First-principles data

Compound & Symmetry & Case & experimental value & Functional & Remark & Average volume per atom [Å3/atom] \\
\hline
NaBr & P63/mmc & started as wurtzite & NaBr (Fm-3m): volume = 26.64 Å³/atom (diffraction) & DFT-PBE & - & 33 \\
Co$_{9}$Si$_{2}$Sm & I4$_{1}$/amd & - & volume = 12.49 Å³/atom (diffraction) & DFT-PBE & - & 12 \\
CdSSeZn & Pm & ε_[010] = -2%, uniaxial & - & PET-OMAD-S+D3(BJ) (machine-learned potential) & - & 23 \\
tetragonal O$_{3}$PbTi & P4mm & under biaxial strain of +1% in the (001) plane & unstrained O3PbTi (P4mm): volume = 12.68 Å³/atom (298 K, diffraction) & SCAN & doubtful: it relaxed to a cell whose proportions differ from the given one's by over 8% & 13 \\
CaGeO$_{2}$Pb$_{5}$Sn & Amm2 & - & - & optB88-vdW & - & 25 \\
In$_{3}$Pd$_{8}$Sn & P$\bar{6}$m2 & 8 GPa & - & CHGNet 0.3.0 (machine-learned potential) & - & 16 \\
MgO$_{2}$Zn & Pmn2$_{1}$ & - & - & rigid-ion Morse (force field) & - & 12 \\
FeMn & P4/nmm & under biaxial strain of +1.5% in the (001) plane & - & MEAM (force field) & - & 12 \\
N$_{2}$TaTi & Imm2 & - & - & vdW-DF-cx & - & 10 \\
FeNbS$_{4}$ & P$\bar{6}$m2 & - & - & PBE+D3(BJ) & - & 17 \\
rutile GeO$_{2}$ & - & - & volume = 9.20 Å³/atom (diffraction) & DFT-PBE & - & 10 \\
trigonal Mg$_{3}$Sb$_{2}$ & - & - & volume = 26.18 Å³/atom (diffraction) & DFT-PBEsol & - & 26 \\
GeSSe$_{3}$Sn & P3m1 & - & - & r²SCAN+D3(BJ) & - & 24 \\
KMnO2 & I-42d & - & - & PET-OMat-S (machine-learned potential) & - & 16 \\
beta-SrSi2 & I41/amd & -1.5% biaxial strain in the (110) plane & unstrained SrSi2 (I41/amd): volume = 22.63 Å³/atom (diffraction) & RPBE & - & 23 \\
LiNbO3 & C2/m & -0.5% uniaxial strain along [010] & unstrained LiNbO3 (R3c): volume = 10.62 Å³/atom (diffraction) & DFT-PBEsol & - & 12 \\
CdHgSe2 & P3m1 & - & - & DFT-PBEsol & - & 29 \\
Cu$_{2}$La$_{2}$O$_{6}$Pb & I4/mmm & - & - & DFT-PBE & - & 14 \\
MoSe$_{4}$W & Pmma & under biaxial strain of +1% in the (100) plane & - & PBE+D3(BJ) & - & 20 \\
TiV2 & Fd-3m & +1.5% uniaxial strain along [111] & - & MEAM (force field) & - & 15 \\
AlGa$_{3}$N$_{4}$ & Pm & - & - & DFT-PBE & - & 11 \\
K$_{2}$O$_{6}$SnW & Fm$\bar{3}$m & - & - & DFT-PBEsol & - & 13 \\
orthorhombic BaO$_{3}$Ti & - & 2.5 GPa & BaO3Ti (Amm2) at ambient pressure: volume = 12.87 Å³/atom (diffraction) & MACE-MPA-0 (machine-learned potential) & - & 13 \\
Ba$_{2}$O$_{6}$PaY & Fm$\bar{3}$m & 2.5 GPa & - & DFT-PBEsol & - & 16 \\
Mo$_{5}$N$_{6}$Nb & C2/m & ε_[001] = -1.5%, uniaxial & - & DFT (r2SCAN) & - & 10 \\
InSc3O6 & R3 & -1% biaxial strain in the (0001) plane & - & DFT-PBEsol & - & 12 \\
GaIn$_{2}$Lu & P4/mmm & ε_[100] = +1.6%, uniaxial & - & RPBE & - & 24 \\
Co$_{2}$GeNi$_{2}$Si$_{3}$ & Pm & under biaxial strain of +2.4% in the (001) plane & - & DFT-PBE & - & 13 \\
Si$_{8}$Ti$_{3}$Zr & C222 & ε_[100] = +1%, uniaxial & - & PET-OMat-S (machine-learned potential) & - & 15 \\
dhcp Al & - & under biaxial strain of +3% in the (0001) plane & unstrained Al (Fm-3m): volume = 16.41 Å³/atom (diffraction) & MEAM (force field) & - & 17 \\
Pt3Cd3Sn2 & Pmm2 & +3% biaxial strain in the (001) plane & - & DFT-PBE & - & 21 \\
CN$_{4}$Ti$_{5}$ & R$\bar{3}$m & - & - & PET-OMAD-S (machine-learned potential) & - & 9 \\